crystal; symmetry; theory; remark; heat of formation [eV atom⁻¹]; experimental value
AgCd; Pm-3m, no. 221; SevenNet-0 (machine-learned potential); -; 0.0; formation enthalpy = -18 kJ/mol
Zr3Ta3Al2C4; P-3m1; PBE; doubtful: it includes the strain energy of another functional's geometry; -0.8; -